Within MACE-MPA-0 (machine-learned potential), PdFe (#194) is found to have an atomic volume of 14.1 A^3/atom.

Ba3Zn2As4 (C2/m) was studied in DFT (PBE), where its atomic volume equals 28.7 A^3/atom. As measured, it has a volume of 28.08 Å³/atom (296 K, diffraction).

Within MACE-MPA-0 (machine-learned potential), SnNi3 (#59) is found to have an atomic volume of 12.9 A^3/atom. Measurements on SnNi3 (Fm-3m) find a volume of 13.37 Å³/atom (diffraction).

Within r2SCAN+D4, InN (F-43m) is found to have an atomic volume of 15.5 A^3/atom. Experimentally, InN (P63mc) has a volume of 15.39 Å³/atom (diffraction).

MoW3SeS5Te2 (#6) was studied in PBE+D3(BJ), where its atomic volume equals 19.6 A^3/atom.

Within DFT-LDA, zinc-blende SiGe is found to have an atomic volume of 20.6 A^3/atom.

Within PET-OMat-S (machine-learned potential), ZrHfC2 (#123) is found to have an atomic volume of 12.8 A^3/atom.

Within DFT (PBE), Sc2AlGaO6 (R3) is found to have an atomic volume of 10.6 A^3/atom.

InSc4B2N7 (#8) was studied in PET-OMAD-S (machine-learned potential), where its atomic volume equals 11.4 A^3/atom.

Ni6Co (#12) was studied in PET-OMat-S (machine-learned potential), where its atomic volume equals 10.8 A^3/atom.

Bi2Sb4Se6Te3 (#12) was studied in PBE+D3(BJ), where its atomic volume equals 28.6 A^3/atom.

Within DFT (PBEsol), Ba2SrF6 (#164) is found to have an atomic volume of 18.2 A^3/atom.

BaSeS (#9) was studied in PET-OMat-S (machine-learned potential), where its atomic volume equals 32.6 A^3/atom.

La2Co3 (Cmce) was studied in PET-OMat-S (machine-learned potential), where its atomic volume equals 19.1 A^3/atom. In the lab, it shows a volume of 19.59 Å³/atom (diffraction).

Al2NiCoMn2Si2 (#115) was studied in DFT (PBE), where its atomic volume equals 11.3 A^3/atom.

bcc Fe (Im-3m) was studied in DFT (PBE), where its atomic volume equals 11.5 A^3/atom. When it is measured, the volume is 11.84 Å³/atom (diffraction).

Ni2CoFe (#47) was studied in EAM (force field), where its atomic volume equals 11.1 A^3/atom.

Within AM05, InAl (#123) is found to have an atomic volume of 21.0 A^3/atom.

Ru3CoSi8 (#221) was studied in DFT-LDA, where its atomic volume equals 14.0 A^3/atom.

Within DFT (PBEsol), HgIn2Te4 (C2) is found to have an atomic volume of 34.2 A^3/atom. Measurements on HgIn2Te4 (I-4) find a volume of 33.81 Å³/atom (diffraction).

Be2Pb2AsP3 (R3m) was studied in DFT (r2SCAN), where its atomic volume equals 21.8 A^3/atom.

Pt2Pd3Sr (#65) was studied in DFT (PBEsol), where its atomic volume equals 18.1 A^3/atom.

cuprite-type Ag2O (Pn-3m) was studied in DFT-LDA, where its atomic volume equals 16.6 A^3/atom. In the lab, it shows a volume of 17.50 Å³/atom (diffraction).

Within DFT (r2SCAN), zinc-blende HgS is found to have an atomic volume of 26.2 A^3/atom. In experiments on it, the volume is 25.05 Å³/atom (diffraction).